{"formula": "Pb3Si3N8", "sg": "P-6, #174", "xc": "r2SCAN", "bulk modulus K [GPa]": 105}
{"formula": "SeOCl2", "sg": "P21/m, #11", "case": "at 1.5 GPa", "xc": "HSE06+D3(BJ)", "strong-absorption onset (α = 10 μm⁻¹) [eV]": 4.383, "reflectance R at λ = 589 nm [%]": 13.05, "n at 589 nm": 2.131, "extinction coefficient κ (λ = 589 nm)": 0.000, "n at 193 nm": 1.483, "extinction coefficient κ (λ = 193 nm)": 1.222}
{"formula": "MgTa2O6", "sg": "P42/mnm, #136", "case": "-1.5% biaxial strain in the (001) plane", "xc": "MACE-MPA-0 (machine-learned potential)", "strain-induced change in total energy [meV/atom]": 5.500, "mean biaxial stress (tension positive) [GPa]": -5.088}
{"formula": "B2 CoFe", "sg": "Pm-3m, #221", "case": "-0.8% uniaxial strain along [001]", "xc": "PBEsol", "D_calc [g/cm³]": 8.711, "mean nearest-neighbour (NN) spacing [angstrom]": 2.422, "shortest Co nearest-neighbour distance [angstrom]": 2.422, "first-shell Co bond distance (max.) [angstrom]": 2.422, "average transverse strain [%]": 0.267, "experimental value": "unstrained CoFe (wairauite, Pm-3m): density = 8.23 g/cm³ (calculated from X-ray cell)"}
{"formula": "Ag2TiBr6", "sg": "R-3", "xc": "vdW-DF-C09", "remark": "doubtful: it includes the strain energy of another functional's geometry", "ΔE_f [eV per atom]": -1.2}
{"formula": "pyrochlore Y2Zr2O7", "case": "+1.2% uniaxial strain along [001]", "xc": "r2SCAN", "strain-induced change in total energy [meV/atom]": 1.456, "uniaxial stress (tension positive) [GPa]": 3.186}
{"formula": "Sr2Pd3ZnGe4", "sg": "P-4m2, #115", "xc": "r2SCAN", "volume [Å^3/atom]": 20}
{"formula": "Ca2CoPt3", "sg": "R-3m", "xc": "HSE06", "remark": "not the ground state; without LO-TO splitting", "highest Γ-point phonon frequency [1/cm]": 249}
{"formula": "Ag2MgC2O6", "sg": "R-3, #148", "xc": "MACE-MPA-0 (machine-learned potential)", "ΔE_f [eV per atom]": -1.5}
{"formula": "CrAl2", "sg": "Pnma", "case": "spins ferromagnetic", "xc": "SOGGA", "theoretical band gap [eV]": 0.0}
{"formula": "α-AlH3", "case": "at 5 GPa", "xc": "HSE06@PBE", "theoretical lowest direct bandgap [eV]": 4.341, "experimental value": "AlH3 (R-3c) at ambient pressure: optical gap = 3.72 eV (powder, UV-vis diffuse reflectance absorption edge)"}
{"formula": "Rh6CoNiAl8", "sg": "I4/mmm", "case": "+1.5% biaxial strain in the (001) plane", "xc": "HSE06", "theoretical band gap [eV]": 0.0}
{"formula": "ordered In0.2Al0.8As0.8Sb0.2", "sg": "R3m, #160", "case": "-0.5% biaxial strain in the (0001) plane", "xc": "HSE06", "theoretical band gap [eV]": 1.3}
{"formula": "NbV2Si", "sg": "Ama2, #40", "xc": "r2SCAN", "a-axis length [angstrom]": 4.881, "unit cell dimension b [angstrom]": 6.807, "lattice constant c [angstrom]": 6.792, "D_calc [g/cm³]": 6.560, "mean nearest-neighbour (NN) spacing [angstrom]": 2.444, "shortest V nearest-neighbour distance [angstrom]": 2.335}
{"formula": "NiPd4Se", "sg": "C2/m", "xc": "PBEsol+DMFT", "theoretical band gap [eV]": 0.0}
{"formula": "PdNb2S6", "sg": "C2/m, #12", "case": "+2.4% biaxial strain in the (010) plane, other dimensions held", "xc": "r2SCAN", "DOS near E_F (about ±0.2 eV) [states/eV per atom]": 0.143}